Simulation summary

According to PW91, ordered Cd0.75Zn0.25Se (P3m1) ([11-20] axis strained uniaxially by +1.5%) has a computed smallest direct gap of 0.649 eV. According to GW (G0W0 from PBE), scandium niobium oxide (ScNbO4) (P-4m2) (under 20 GPa) has a computed smallest direct gap of 3.434 eV. In the lab, ScNbO4 (P2/c) shows an optical gap of 4.8 eV (from a fit with excitons, not a Tauc plot, at room temperature, by diffuse reflectance, on a powder). According to HSE06@PBE, GaAlN2 (P4/mmm) (-2% uniaxial strain along [001]) has a computed smallest direct gap of 3.035 eV. According to HSEsol, dolomite-type CaB2SnO6 has a computed smallest direct gap of 5.711 eV. At the GGA-PBE level, cadmium aluminum telluride (CdAl2Te4) (Fd-3m) shows a computed smallest direct gap of 0.736 eV. According to GGA-PBE, ordered SnS1.5Se0.5 (P3m1) (lattice fixed to that of Zr2S3Se) has a computed smallest direct gap of 1.213 eV. According to HSE06@PBE, ordered Mg0.5Hg0.5S (P-4m2) (-1.2% (001) biaxial strain) has a computed smallest direct gap of 2.124 eV. At the rev-vdW-DF2 level, ordered PbZr0.5Ti0.5O3 (Pmm2) (-0.75% (001) biaxial strain) shows a computed smallest direct gap of 2.318 eV.